ZrSe$_2$ (zirconium(IV) selenide) [P4$_2$/nmc, #137] | GGA-PBE (remark: without LO-TO splitting) | top zone-centre optical mode: 223 cm⁻¹
AlN [P-6m2], at 3 GPa | r²SCAN (remark: without LO-TO splitting) | top zone-centre optical mode: 400 cm⁻¹ [lab value: AlN (F-43m): highest zone-centre phonon 646 cm⁻¹ (film, infrared spectroscopic ellipsometry)]
C5 Si4 Sn1 [R3m, #160] | GGA-PBE (remark: without LO-TO splitting) | top zone-centre optical mode: 907 cm⁻¹
Co1 Fe1 Ni1 Pt1 [Pmmm, #47] | MACE-MPA-0 (machine-learned potential) (remark: without LO-TO splitting) | top zone-centre optical mode: 227 cm⁻¹
Al1 Mo1 N2 [P4/mmm, #123], in the MoVN$_2$ lattice | GGA-PBEsol (remark: without LO-TO splitting) | top zone-centre optical mode: 639 cm⁻¹
Al1 O6 Sc1 Y2 [P4/mmm, #123] | MACE-MPA-0 (machine-learned potential) (remark: without LO-TO splitting) | top zone-centre optical mode: 807 cm⁻¹
antifluorite Na2S [Fm-3m], -1.6% biaxial strain in the (001) plane | GGA-PBE (remark: without LO-TO splitting) | top zone-centre optical mode: 210 cm⁻¹
Mo1 S3 Te1 W1 [P3m1, #156], +3% biaxial strain in (0001), no Poisson relaxation | PBE+D3(BJ) (remark: without LO-TO splitting) | top zone-centre optical mode: 433 cm⁻¹
Co1 Ni1 Pt2 [Cmmm, #65] | EAM (force field) (remark: without LO-TO splitting) | top zone-centre optical mode: 246 cm⁻¹
NiO (nickel monoxide) [P4$_2$/mmc, #131], uniaxial strain ε = +1% along [100] | DFT-LDA (remark: without LO-TO splitting) | top zone-centre optical mode: 695 cm⁻¹ [lab value: unstrained NiO (R-3m): highest zone-centre phonon 398.6 cm⁻¹ (295 K, infrared reflectivity)]
Al1 N1 Ta1 [P4/nmm, #129] | PET-OMat-S (machine-learned potential) (remark: without LO-TO splitting) | top zone-centre optical mode: 635 cm⁻¹
CdZnSeTe [Pmm2], +2% biaxial strain in the (001) plane, other dimensions held | DFT-LDA (remark: without LO-TO splitting) | top zone-centre optical mode: 180 cm⁻¹
S5 Ta2 [I4/mmm, #139] | PET-MAD-S 1.6 (machine-learned potential) (remark: without LO-TO splitting) | top zone-centre optical mode: 523 cm⁻¹
Co2 Fe2 Ni1 Pt1 [Amm2, #38] | EAM (force field) (remark: without LO-TO splitting) | top zone-centre optical mode: 324 cm⁻¹
Au1 Pd3 [Pm$\bar{3}$m, #221], in the AuCu$_3$ lattice | GGA-PBEsol (remark: without LO-TO splitting) | top zone-centre optical mode: 305 cm⁻¹
Cd2 Mg3 S8 Zn3 [Cmm2, #35] | PET-OMat-S (machine-learned potential) (remark: without LO-TO splitting) | top zone-centre optical mode: 370 cm⁻¹
LaBiTe3 [Cmcm] | MACE-MPA-0 (machine-learned potential) (remark: without LO-TO splitting) | top zone-centre optical mode: 144 cm⁻¹
ZrSiO4 [P-421m] | GGA-PBE (remark: without LO-TO splitting) | top zone-centre optical mode: 831 cm⁻¹ [lab value: ZrSiO4 (zircon, tetragonal, I41/amd): highest zone-centre phonon 1008 cm⁻¹ (Raman spectroscopy)]
beta-indium(II) selenide | MACE-MPA-0+D3(BJ) (machine-learned potential) (remark: without LO-TO splitting) | top zone-centre optical mode: 222 cm⁻¹ [lab value: highest zone-centre phonon 227 cm⁻¹ (micro-Raman at room temperature)]
Fe1 Ni2 Pt1 [R$\bar{3}$m, #166] | SevenNet-0 (machine-learned potential) (remark: without LO-TO splitting) | top zone-centre optical mode: 311 cm⁻¹
calcite-type magnesium carbonate | GGA-PBE (remark: without LO-TO splitting) | top zone-centre optical mode: 1415 cm⁻¹ [lab value: highest zone-centre phonon 1446 cm⁻¹ (single crystal, Raman)]
Ge2 Si1 Ta1 [P3m1, #156] | MACE-MPA-0 (machine-learned potential) (remark: doubtful: it relaxed to a cell whose proportions differ from the given one's by over 8%; without LO-TO splitting) | top zone-centre optical mode: 397 cm⁻¹
Li2 Mo1 O6 Sn1 [R$\bar{3}$, #148], -1.5% biaxial strain parallel to (0001) | DFT-LDA (remark: without LO-TO splitting) | top zone-centre optical mode: 857 cm⁻¹
Al1 Cu1 Ga1 [Fmmm, #69] | PET-MAD-S 1.6 (machine-learned potential) (remark: without LO-TO splitting) | top zone-centre optical mode: 312 cm⁻¹